First-principles data

According to GGA-PBEsol, the (110) surface plane of InSb (indium antimonide) (thickness t = 6.9 Å) has a specific surface energy of 0.5 J m-2.

According to LDA, the rhombohedral CrNaSSe (11-20) surface (R3m, No. 160) (thickness t = 5.5 Å) has a magnetic moment of 0.8 μB per atom.

At the PBE+D3(BJ) level, CdTiCl6 (C2) (remark: without LO-TO splitting) shows a highest Γ-point phonon frequency of 321 1/cm.

At the GGA-PBEsol level, the orthorhombic SiCO4 (110) surface (C222_1, No. 20) (thickness t = 13.3 Å) shows an electron affinity χ of 5.7 eV.

At the HSE level, a two-dimensional (2D) nanosheet of rhombohedral BiSnSbTe4 (R3m, No. 160) (2 layers thick) (remark: doubtful) shows an electron affinity χ of 4.4 eV.

According to HSE06@PBE, the orthorhombic CsCNS (100) surface (Pnma, No. 62) (thickness t = 11.9 Å) has a theoretical Eg (direct) of 5.168 eV.

According to rev-vdW-DF2, a two-dimensional (2D) nanosheet of orthorhombic MnOF (Pnma, No. 62) (number of layers: 1) has a mean distance to the closest neighbouring atom of 1.897 angstrom, a geometric thickness (center to center of the outermost atoms) of 4.301 angstrom, a unit-cell parameter a of 3.178 angstrom and a unit-cell parameter b of 3.735 angstrom.

At the GGA-PBE level, orthorhombic Al2In3P5 (Imm2, No. 44) shows a unit-cell parameter a of 4.076 angstrom, a unit-cell parameter b of 20.44 angstrom, a c of 5.761 angstrom, a theoretical density of 3.828 g/cm3, a mean distance to the closest neighbouring atom of 2.450 angstrom and a mean Al–neighbor distance (4 nearest neighbors) of 2.410 angstrom.

According to GGA-PBE, the (110) surface of HfSnS4 (Imma) (10.2 Å film) has a theoretical band gap Eg of 1.1 eV.

According to GGA-PBEsol, monoclinic Ni4CaSrAs4 (C2/m, No. 12) has a unit-cell parameter a of 10.76 angstrom, a unit-cell parameter b of 4.085 angstrom, a c of 8.169 angstrom, a theoretical density of 6.622 g/cm3, a mean distance to the closest neighbouring atom of 2.499 angstrom and a conventional-cell β of 112.4 deg.

At the GGA-PBEsol level, tetragonal RuSrBaO4 (I4mm, No. 107) shows a DOS within ~0.2 eV of EF of 0.526 states/eV per atom.

At the RPBE level, the (100) surface plane of tetragonal YNi2B2C (yttrium nickel borocarbide) (I4/mmm, No. 139) (thickness t = 5.3 Å) (remark: doubtful: it includes the strain energy of another functional's geometry) shows a specific surface energy of 1.9 J m-2.

At the GGA-PBE level, monoclinic Ga3In3B2N8 (Cm, No. 8) shows a mean B–neighbor distance (4 nearest neighbors) of 1.932 angstrom.

According to AM05, Nb3Sb (Pm-3n) has a ΔHf of -0.4 eV atom⁻¹.

At the MACE-MPA-0+D3(BJ) (machine-learned potential) level, YSbO4 (P2/c) shows a ΔHf of -2.6 eV atom⁻¹.

At the LAK level, neutral Mg on the Zn site (Mg_Zn) in orthorhombic ZnMg3S3O (Amm2, No. 38) (32-atom supercell, referenced to the pure elements) (remark: doubtful: it includes the strain energy of another functional's geometry) shows a defect formation enthalpy ΔHf of -1.0 eV.

At the GGA-PBE level, an Ag-on-Pt substitution (Ag_Pt) in cubic YPtSb (yttrium platinum antimonide) (F-43m, No. 216) (1-in-16 replacement) shows a theoretical largest gap near EF of 0.393 eV and a theoretical ε(lowest unoccupied) − ε(highest occupied) of 0.000 eV. Experimentally, undoped YPtSb (F-43m) has a band gap of 0.16 eV (high-temperature resistivity).

At the rSCAN level, a Cd-on-Ga substitution (Cd_Ga) in GaSb (gallium antimonide) (with 25% cadmium) (remark: doubtful) shows a total magnetization of the cell of 0.228 μ_B and a maximum local spin moment of 0.024 μ_B.

According to LDA, a (10-10) slab of CrPtSb2 (around 7 Å in thickness) has a work function of 4.8 eV.

According to GGA-PBEsol, cubic Mo3Fe (Fm-3m, No. 225) has a ΔHf of 0.1 eV atom⁻¹.

According to GGA-PBEsol, the (11-20) surface plane of trigonal SrSi2 (strontium disilicide) (P-3m1, No. 164) (thickness t = 9.9 Å) has a specific surface energy of 0.7 J m-2.

According to MACE-MPA-0 (machine-learned potential), a neutral As vacancy (V_As) (next to 6 Na and 3 Sr) in hexagonal SrNaAs (P-62m, No. 189) (27-atom supercell, referenced to the pure elements) has a defect formation enthalpy ΔHf of 3.2 eV.

According to GGA-PBE, a neutral Zr vacancy (V_Zr) in a sheet of TiZr2Se6 (supercell size: 36 atoms) (remark: doubtful: the moment doesn't fit the electron count, so bands are partly filled on this k-mesh) has a theoretical largest gap near EF of 0.354 eV and a theoretical ε(lowest unoccupied) − ε(highest occupied) of 0.000 eV.

According to PET-MAD-S 1.6 (machine-learned potential), orthorhombic Zr3HfN4 (Cmmm, No. 65) has a ΔHf of -2.0 eV atom⁻¹.

According to Tersoff (force field), the SC16 gallium arsenide (110) surface (thickness t = 12.2 Å) has a specific surface energy of 0.7 J m-2. Measurements on GaAs (F-43m) find a surface energy of 0.76 J/m² (single crystal, (110) face, double cantilever beam).

At the optB88-vdW level, a neutral N-on-Br antisite in HfNBr (Pmmn) (24-atom cell, from the pure elements) (remark: doubtful: it includes the strain energy of another functional's geometry) shows a defect formation enthalpy ΔHf of 5.0 eV.

At the optB86b-vdW level, an Al-on-Mg substitution (Al_Mg) in tetragonal ZnMgO2 (P4/mmm, No. 123) (1-in-8 replacement) (remark: doubtful: it includes the strain energy of another functional's geometry) shows a ΔE_sub of 1.3 eV.

According to rev-vdW-DF2, a two-dimensional (2D) nanosheet of orthorhombic TiZrHf2N4Br4 (Fmm2, No. 42) (2 layers thick) (remark: doubtful) has an electron affinity χ of 5.5 eV.

At the r²SCAN level, the (010) surface of HfTiS4 (Cmmm) (8.4 Å film) shows a specific surface energy of 0.2 J m-2.

According to PET-OMat-S (machine-learned potential), orthorhombic CuCoSi2 (Pmc2_1, No. 26) (remark: doubtful: it relaxed to a cell whose proportions differ from the given one's by over 8%) has a lowest optical phonon frequency at Γ (imaginary shown as negative) of 132.6 1/cm.

At the r²SCAN+D3(BJ)-ATM level, trigonal In2TeS (P3m1, No. 156) shows a bulk elastic modulus of 25 GPa.

At the RPBE level, the trigonal ZnCdMg2S4 (11-20) surface (P3m1, No. 156) (thickness t = 8.1 Å) shows a valence band maximum below the vacuum level of 6.1 eV.